* Cs3AlF6 in Fm-3m: SevenNet-0 (machine-learned potential) lowest optical phonon at the zone centre (negative if imaginary) -31.41 cm⁻¹
* Li$_{5}$NCl$_{2}$ in R$\bar{3}$m, No. 166, at 12 GPa: PBE lowest optical phonon at the zone centre (negative if imaginary) 144.2 cm⁻¹
* Ca$_{2}$OsH$_{6}$ in Fm$\bar{3}$m, No. 225, +2% biaxial strain parallel to (110): PBE computed band gap 2.58 eV
* Nb$_{2}$WMoS$_{8}$ in Pmm2, No. 25, +3% biaxial strain parallel to (010): r2SCAN+rVV10 volume 19.4 Å³/atom
* Cd2SSe in R3m: SevenNet-l3i5+D3(BJ) (machine-learned potential) lowest optical phonon at the zone centre (negative if imaginary) 33.29 cm⁻¹
* SnSiGe$_{2}$ in R3m, No. 160: LAK density of states within about 0.2 eV of the Fermi level 0.015 states/eV per atom
* Sn$_{3}$Ge$_{2}$Si in P3m1, No. 156: MACE-MPA-0 (machine-learned potential) shear modulus (Hill average) 22.11 GPa, Young's modulus (Hill average) 58.90 GPa, elastic constant C11 92.40 GPa, elastic constant C12 44.44 GPa, elastic constant C13 39.56 GPa, elastic constant C33 94.77 GPa
* TiSiO4 in Cmmm, -1.5% uniaxial strain along [100]: GW (G₀W₀@PBE) computed band gap 2.72 eV
* GaBP$_{2}$ in P$\bar{4}$m2, No. 115, at 15 GPa: PBEsol+D3(BJ) volume 13.9 Å³/atom
* zincblende chromium antimonide: r2SCAN (remark: doubtful: it includes the strain energy of another functional's geometry) energy of formation 0.35 eV/atom; vs experiment: CrSb (P63/mmc): formation enthalpy = -5.999 kJ/mol (powder, 298 K, high-temperature direct synthesis calorimetry)
* LaTiO$_{3}$ (lanthanum titanium trioxide) in P3m1, No. 156, same cell size and shape as LaYO$_{3}$: PBE mean distance to the nearest neighbour 2.127 Å, mean distance from the Ti site to its 4 nearest neighbours 2.110 Å
* TiO$_{2}$ (titanium dioxide) in Fm$\bar{3}$m, No. 225, same cell size and shape as ZrO$_{2}$: BLYP mean electron mass 1.08 m_e; vs experiment: unstrained TiO2 (anatase, I41/amd): electron mass = 1 m_e (single crystal)